Calculated properties

Task: estimate the PBE+D3(BJ) result for delta-GaSe in P63mc (+2.4% biaxial strain in the (0001) plane).
Answer: mean atomic volume 25.3 Å^3/atom
Experimentally, unstrained GaSe (P63mc) has a volume of 24.41 Å³/atom (diffraction).

Q: What does PET-OMAD-S (machine-learned potential) give for rock salt NaF?
A: The mean atomic volume is 12.6 Å^3/atom.
When it is measured, the volume is 12.49 Å³/atom (341 K, diffraction).

Q: What does rigid-ion Morse (force field) give for Ge1 O6 Si1 Zr1 in P2 (P = 5 GPa)?
A: The mean atomic volume is 18.1 Å^3/atom.

Task: estimate the PBE result for Cr1 N2 Ti1 in P4/mmm (-3% uniaxial deformation along [001]).
Answer: mean atomic volume 9.1 Å^3/atom

Q: What does PET-OMAD-S (machine-learned potential) give for Ge1 Si2 in C2/c (-2.4% biaxial strain parallel to (001))?
A: The mean atomic volume is 20.0 Å^3/atom.

Q: What does optB88-vdW give for Hf1 S1 Se1 in P-6m2?
A: The mean atomic volume is 23.8 Å^3/atom.

Q: What does SevenNet-l3i5 (machine-learned potential) give for Co1 Si8 Ti3 in Pm-3m?
A: The mean atomic volume is 16.4 Å^3/atom.

Q: What does PBEsol give for Al1 Ga2 In1 S6 in R3?
A: The mean atomic volume is 19.0 Å^3/atom.